DFT results

- Lu2Si2O7 in Fd-3m: GGA-PBEsol volume 9.8 Å³ per atom [observed: Lu2Si2O7 (C2/m): volume 12.51 Å³/atom (293 K, diffraction)]